PBE gives a TiCuAl2(100) slab [Imm2, No. 44] (5.5 Å thick) a DOS within ~0.2 eV of EF of 1.135 states/eV per atom.

HSE06@PBE gives RbGeCl3 [P21/m] a theoretical smallest valence-to-conduction band gap at the same k-point of 4.533 eV. In the lab, it shows an optical gap of 3.9 eV (powder, UV-visible absorption edge).

LDA gives a Ti2CO2(100) slab [I-4m2, No. 119] (9.8 Å thick) (remark: doubtful: it includes the strain energy of another functional's geometry) a surface energy γ of 1.2 J/m^2.

PBE gives Sn3Si2C4Ge [P1] a hole effective mass (harmonic mean over directions) of 0.226 m_0 and an enthalpy of mixing ΔH_mix from the I-4 end members Si5C4Ge and Sn5C4Ge of 33.77 meV atom⁻¹.

r2SCAN predicts that a MoPt2-type VNi2(001) slab (7.5 Å thick) has a WF of 5.0 eV.

HSE06@PBE predicts that a 2D form of 3R-gallium selenide (2 layers thick) has a theoretical smallest valence-to-conduction band gap at the same k-point of 2.385 eV. In experiments on GaSe (R3m), the band gap is 2.3 eV (film, doped, 3 layers, 77 K, Scanning tunnelling spectroscopy).

GFN1-xTB (tight binding) predicts that Si2SnGe [Pmm2] has a bulk modulus K of 77 GPa.

PBEsol predicts that HfSi4C5 [I-4] has a theoretical largest gap near EF of 1.732 eV and a theoretical energy separation between the highest filled and lowest empty states of 1.732 eV.